Calculated properties

## trigonal ordered CdS0.5Se0.5 (P3m1)
PBE+D4 results
lowest ω_opt(Γ) (< 0 if imaginary): 30.15 cm⁻¹

## willemite-II Si3N4 (I-43d)
GGA-PBEsol results
lowest ω_opt(Γ) (< 0 if imaginary): 272.6 cm⁻¹
one-third of the trace of the high-frequency dielectric tensor: 4.743
observed: Si3N4 (P63/m): electronic permittivity 4

## rhombohedral ZrSn3S8 (R-3m)
PET-OMat-S (machine-learned potential) results
lowest ω_opt(Γ) (< 0 if imaginary): 20.75 cm⁻¹

## hexagonal HfCrN2 (P-6m2), with the lattice vectors of HfTiN2
SevenNet-l3i5 (machine-learned potential) results
lowest ω_opt(Γ) (< 0 if imaginary): -129.3 cm⁻¹

## monoclinic CoAgCu2 (C2/m)
MACE-MPA-0 (machine-learned potential) results
lowest ω_opt(Γ) (< 0 if imaginary): 93.45 cm⁻¹

## cubic NiSi2 (Fm-3m), -1% uniaxial deformation along [001]
revPBE results
lowest ω_opt(Γ) (< 0 if imaginary): 301.2 cm⁻¹

## orthorhombic Sr2PdO3 (Immm), -1% uniaxial deformation along [001]
GGA-PBEsol results
lowest ω_opt(Γ) (< 0 if imaginary): -122.5 cm⁻¹

## rhombohedral ZnSiN2 (R3m), (0001) biaxial strain, ε∥ = +1.6%, ε⊥ = 0
PBE+D3(BJ) results
lowest ω_opt(Γ) (< 0 if imaginary): 165.9 cm⁻¹

## Zn4S2SeTe (Pmm2)
Stillinger-Weber (force field) results
lowest ω_opt(Γ) (< 0 if imaginary): 64.29 cm⁻¹

## trigonal ordered GaTe0.25Se0.75 (P3m1), +1% uniaxial deformation along [0001]
SevenNet-0+D3(BJ) (machine-learned potential) results
lowest ω_opt(Γ) (< 0 if imaginary): 17.29 cm⁻¹

## trigonal BaAuInAs2 (P3m1)
GGA-PBEsol results
lowest ω_opt(Γ) (< 0 if imaginary): 38.83 cm⁻¹

## rhombohedral Bi2ScAlO6 (R3)
MACE-MPA-0 (machine-learned potential) results
lowest ω_opt(Γ) (< 0 if imaginary): 70.48 cm⁻¹

## orthorhombic Sn2SiGeO8 (Cmmm)
rigid-ion Morse (force field) results
lowest ω_opt(Γ) (< 0 if imaginary): 54.15 cm⁻¹

## trigonal Cu2ZnSiO4 (P-3m1)
rigid-ion Morse (force field) results
lowest ω_opt(Γ) (< 0 if imaginary): -167.5 cm⁻¹

## orthorhombic Nb2O5 (Pmmn), -1% uniaxial deformation along [001]
GGA-PBEsol results
lowest ω_opt(Γ) (< 0 if imaginary): 35.64 cm⁻¹

## CuAu-ordered Ga0.5Al0.5N, +1.5% (110) biaxial strain
GGA-PBEsol results
lowest ω_opt(Γ) (< 0 if imaginary): 247.9 cm⁻¹
one-third of the trace of the high-frequency dielectric tensor: 5.236
direction-averaged n(0): 2.288
observed: Ga0.5Al0.5N (alloy, P63mc): electronic permittivity 4.4 (film, in the basal plane, infrared ellipsometry)